DFT results

According to r2SCAN meta-GGA, trigonal zirconium vanadium nitride Zr₅VN₆ (P3̄m1) (remark: not the ground state; doubtful) has a calculated VBM–CBM gap of 0.00 eV.
According to PBEsol+SOC, AlSe (Fm-3m) (on the lattice of InSe) has a calculated VBM–CBM gap of 0.00 eV.
According to MS2, tetragonal dipotassium peroxide (KO) (P4₂/mnm) has a calculated VBM–CBM gap of 2.48 eV.
At the LAK level, Sc3AlN4 (I4/mmm) (at 10 GPa) shows a calculated VBM–CBM gap of 0.95 eV.
At the PBEsol+DMFT level, ThCr2Si2-type SrCo₂Si₂ shows a calculated VBM–CBM gap of 0.00 eV.
According to r2SCAN meta-GGA, CaAg2GeS4 (I222) has a calculated VBM–CBM gap of 0.67 eV.
At the B3PW91 level, trigonal GeSi₂ (P3̄m1) (at 1.5 GPa) shows a calculated VBM–CBM gap of 1.57 eV.
At the HSE06+D3 level, trigonal InGa₃Te₃Se (P3m1) (+1.5% biaxial strain parallel to (0001), zero out-of-plane strain) shows a calculated VBM–CBM gap of 1.04 eV.
At the DD-r2SCANH level, monoclinic Mg₂CdZnSeS₃ (Cm) shows a calculated VBM–CBM gap of 3.94 eV.
According to DFT (PBEsol), rhombohedral magnesium germanium nitride (MgGeN₂) (R3m) (+1% uniaxial strain parallel to [0001]) has a calculated VBM–CBM gap of 0.21 eV. As measured, MgGeN2 (Pna21) has a band gap of 4.28 eV (film, optical transmittance).
According to HSE12, tetragonal Mg₂PbSiSb₄ (I4̄) has a calculated VBM–CBM gap of 0.86 eV.
At the HSE06 hybrid DFT level, hexagonal manganese disilicide (MnSi₂) (P6₄22) shows a calculated VBM–CBM gap of 0.00 eV.
According to r2SCAN meta-GGA, rhombohedral SnGe₂C (R3m) has a calculated VBM–CBM gap of 0.00 eV.
At the vdW-DF3-opt1 level, hexagonal krypton (Kr) (P6₃/mmc) (at 2 GPa) shows a calculated VBM–CBM gap of 7.23 eV. Measurements on Kr (Fm-3m) at ambient pressure find a band gap of 11.59 eV.
At the HSE06 hybrid DFT level, trigonal Al₃NP₂ (P3m1) (at 20 GPa) shows a calculated VBM–CBM gap of 0.67 eV.
At the HSE06 hybrid DFT level, La3SnP4 (Pm-3m) shows a calculated VBM–CBM gap of 0.00 eV.
At the DFT (PBEsol) level, orthorhombic gallium aluminum nitride GaAl₂N₃ (Imm2) (+0.75% uniaxial strain parallel to [001]) shows a calculated VBM–CBM gap of 3.16 eV. Experimentally, GaAl2N3 (alloy, P63mc) has a band gap of 4.87 eV (film, optical transmittance and reflectance).
According to revTPSS, orthorhombic chromium tetraboride (CrB₄) (Immm) (+1.6% uniaxial strain parallel to [100]) has a calculated VBM–CBM gap of 0.00 eV.
According to rMS-RPBEl, tetragonal K₂LiScI₂Br₄ (I4/m) (+1.5% biaxial strain parallel to (110), zero out-of-plane strain) has a calculated VBM–CBM gap of 3.31 eV.
According to optB88-vdW, tetragonal CdZn₂STe₂ (I4̄m2) has a calculated VBM–CBM gap of 0.67 eV.
According to HSE06 hybrid DFT, rhombohedral tantalum molybdenum nitride TaMo₂N₃ (R32) has a calculated VBM–CBM gap of 0.00 eV.
At the vdW-DF3-opt1 level, cubic beryllium zinc selenide Be₃ZnSe₄ (P4̄3m) shows a calculated VBM–CBM gap of 2.67 eV.
According to vdW-DF3-opt1, calcium dicarbide-II has a calculated VBM–CBM gap of 1.92 eV.
At the rVV10 level, trigonal titanium platinum sulfide TiPt₃S₈ (P3̄m1) (remark: doubtful: the gap is so narrow that the bands may be crossed or inverted) shows a calculated VBM–CBM gap of 0.02 eV.
At the HSE06 hybrid DFT level, tetragonal tristrontium aluminate (Sr₃Al₂O₆) (I4/mmm) shows a calculated VBM–CBM gap of 3.64 eV. As measured, Sr3Al2O6 (Pa-3) has a band gap of 6.3 eV.
At the DFT-LDA level, Cs2NaMoF6 (Fm-3m) shows a calculated VBM–CBM gap of 1.43 eV.
According to AM05, tetragonal Hg₂SSe (P4̄m2) has a calculated VBM–CBM gap of 0.00 eV.
According to r2SCAN meta-GGA, BaSr2Cd (I4/mmm) (on the lattice of BaSr2Zn) has a calculated VBM–CBM gap of 0.00 eV.
According to DSH, monoclinic Cd₄Se₃Te (Pm) has a calculated VBM–CBM gap of 1.64 eV.
According to DD-RSH-CAM, trigonal MgZn₅S₃Se₃ (P3m1) has a calculated VBM–CBM gap of 3.42 eV.
According to HSE06 hybrid DFT, C40 CrSi2 (P6222) (-3% biaxial strain in the (0001) plane) has a calculated VBM–CBM gap of 1.46 eV. Experimentally, unstrained CrSi2 (C40 hexagonal, P6222) has a band gap of 0.35 eV (indirect).
According to r2SCAN+D3(BJ), triclinic K₂In₂SiGe₃O₁₂ (P1) has a calculated VBM–CBM gap of 3.49 eV.